{"formula": "InGaPAs", "sg": "No. 25", "xc": "PBE", "calculated smallest direct gap [eV]": 0.341}
{"formula": "ZrSiO4", "sg": "No. 216", "case": "on the lattice of TiSiO4", "xc": "PBE0", "calculated smallest direct gap [eV]": 7.384}
{"formula": "CdZnS2", "sg": "No. 115", "case": "+0.5% biaxial strain in the (110) plane", "xc": "GW (G₀W₀@PBE)", "calculated smallest direct gap [eV]": 2.158}
{"formula": "rutile SnO2", "sg": "No. 136", "xc": "GW (G₀W₀@PBE)", "calculated smallest direct gap [eV]": 2.428, "measured": "band gap = 3.8 eV (rutile, powder, UV-vis-NIR diffuse reflectance)"}